compound, symmetry, method, remark, result, experimental value
TiGeSe, P4/nmm, r2SCAN, -, absorption of a small sphere in water (400 to 700 nm) 8.4 μm²/μm³; absorption of a small sphere in water (700 to 1350 nm) 3.0 μm²/μm³, -
C16H20CuN4O6, P-1, r2SCAN+rVV10, -, elastic constant (C45) -9.5 GPa; elastic constant (C46) -3.3 GPa; elastic constant (C56) 3.8 GPa, -
Cs2LiH3, Cmcm, r2SCAN, -, mean Bader basin volume (Cs) 41.2 Å³; mean Bader basin volume (Li) 4.1 Å³; mean Bader basin volume (H) 19.1 Å³, -
Mg2PtGe, P21/m, r2SCAN, -, mean Bader basin volume (Mg) 6.3 Å³; mean Bader basin volume (Pt) 32.9 Å³; mean Bader basin volume (Ge) 26.1 Å³, -
Sr2ScRhO6, Fm-3m, r2SCAN, -, states at the Fermi level per eV per atom of its element (Sr 4d) 0.048; states at the Fermi level per eV per atom of its element (Sc 3d) 0.057; states at the Fermi level per eV per atom of its element (Rh 4d) 1.48; states at the Fermi level per eV per atom of its element (O 2p) 0.21, -
LuPa2O6, Immm, r2SCAN, -, "sizes of spin moments (with spin-orbit coupling, Pa) 0.28 μB; net spin moment (with spin-orbit coupling) 0.75 μB per formula unit", -
CsLaTe4, P4/nbm, r2SCAN+rVV10, -, shear modulus 15.5 GPa; Young's modulus 39.2 GPa; Poisson ratio 0.27; density 5.53 g/cm³; hydrostatic bulk modulus 27.1 GPa; universal anisotropy index 0.93, -
Li2SrGeS4, I-42m, r2SCAN, -, electron density of states mass 0.45 m_e; effective density of conduction states at 300 K 7.7e+18 per cm³; distance to the next conduction band 2.08 eV; hole mass 0.93 m_e; hole density of states mass 0.91 m_e; effective density of valence states at 300 K 2.2e+19 per cm³, -
Ti3SnCN, P-3m1, r2SCAN, -, width of hyperbolic range 0.00 eV; mean interband ε2 from 800 to 2500 nm 43, -
Pd3Pt4In, I4/mmm, r2SCAN, -, width of hyperbolic range 0.00 eV; mean interband ε2 from 800 to 2500 nm 58, -
TaAlB4, Immm, r2SCAN, -, mean Bader charge (Ta) 1.41 e; mean Bader charge (Al) 2.34 e; mean Bader charge (B) -0.94 e, -
Cs3TlPu2Cl9, C2/m, r2SCAN+U, -, magnetic moment 0.73 μB per atom, -
K2HoBiS4, P2/m, r2SCAN+rVV10 shifted to the HSE06 gap, 4f levels left out, onset of direct absorption at 1 per μm 3.14 eV; calculated onset above band gap 0.30 eV; onset of direct absorption at 10 per μm 3.72 eV; direct absorption at 589 nm 0.00 per μm; efficiency of an ideal solar cell 0.5 μm thick by direct absorption 3.1 %, -
CoSnS, Pmn21, r2SCAN, -, interband ε2 (0.5 eV) 9.5; interband ε2 (0.75 eV) 11; interband ε2 (1 eV) 12; interband ε2 (1.25 eV) 17; interband ε2 (1.5 eV) 22; interband ε2 (2 eV) 21, -
HfZn2Ge, P4/mmm, r2SCAN, -, permittivity at 633 nm (ε1) 4.3; permittivity at 633 nm (ε2) 21, -
Ca5MgZn6, Immm, r2SCAN, -, mean Bader charge (Ca) 1.28 e; mean Bader charge (Mg) 1.43 e; mean Bader charge (Zn) -1.31 e, -
PtRhTe2, Amm2, r2SCAN, -, resistivity times mean free path along worst axis 27.0 ×10⁻¹⁶ Ω m², -
Mn3Pt4Al, I4/mmm, r2SCAN, -, calculated band gap 0.00 eV, -
Ag2ZnNiF6, P-1, r2SCAN+U, -, elastic constant (C24) -6.3 GPa; elastic constant (C25) 3.9 GPa; elastic constant (C26) 7.2 GPa; elastic constant (C34) -7.1 GPa; elastic constant (C35) 6.6 GPa; elastic constant (C36) -21.0 GPa, -
YRu2GeP, I4mm, r2SCAN, -, reflectance (450 nm) 38 %; reflectance (550 nm) 44 %; reflectance (633 nm) 44 %; reflectance (650 nm) 44 %, -
Cs3PmV2O8, P-3m1, r2SCAN, -, volume 19.7 Å³ per atom, -
LiNbO3, P21/c, r2SCAN, -, calculated least direct gap 3.89 eV, LiNbO3 (R3c): smallest direct gap 4.12 eV (optical absorption)
Ti2VO3(PO4), P1, r2SCAN+U, -, shear modulus 54.2 GPa; Young's modulus 143 GPa; Poisson ratio 0.32; density 3.67 g/cm³; hydrostatic bulk modulus 130 GPa; universal anisotropy index 1.1, -
Ca5PdAg4, P4/mmm, r2SCAN, -, formation energy -0.36 eV per atom, -
FrFeS2, C2/c, r2SCAN+rVV10, -, largest spin moment within a sphere 3.28 μB, -
AgTaBr6, C2/m, r2SCAN+rVV10, -, nearest neighbours (Ta–Br) 2.50 Å; nearest neighbours (Ag–Br) 2.80 Å, -
C4H14Cl2NO8Sm, P21, r2SCAN+rVV10, 4f levels left out, energy above hull 59 meV/atom; density 2.33 g/cm³, -
C28H22Ag2Cl2O8, P-1, r2SCAN+rVV10, -, mean Bader charge (Ag) 0.68 e; mean Bader charge (H) 0.08 e; mean Bader charge (C) -0.05 e; mean Bader charge (O) -1.04 e; mean Bader charge (Cl) 3.26 e, -
CeYbAl2O6, Imm2, r2SCAN+U, -, plasma frequency 0.18 eV; rms Fermi velocity 0.11 ×10⁵ m/s; resistivity times mean free path 182 ×10⁻¹⁶ Ω m²; lowest plasma frequency 0.11 eV; highest plasma frequency 0.25 eV; resistivity times mean free path along best axis 99.6 ×10⁻¹⁶ Ω m², -
Remeika phase Sm3Ir4Sn13, -, r2SCAN, -, states at the Fermi level per eV per atom of its element (Sm 5d) 0.41; states at the Fermi level per eV per atom of its element (Ir 5d) 0.21; states at the Fermi level per eV per atom of its element (Sn 5s) 0.045; states at the Fermi level per eV per atom of its element (Sn 5p) 0.27, -
Hg3PaSe2F6, C2/m, r2SCAN+rVV10 shifted to the HSE06 gap, -, calculated onset above band gap 0.14 eV; onset of direct absorption at 10 per μm 1.17 eV; direct absorption at 589 nm 1.7 per μm; efficiency of an ideal solar cell 0.5 μm thick by direct absorption 20.9 %, -
Hf3C2P, P63/mmc, r2SCAN, -, reflectance (450 nm) 45 %; reflectance (550 nm) 55 %; reflectance (633 nm) 45 %; reflectance (650 nm) 45 %, -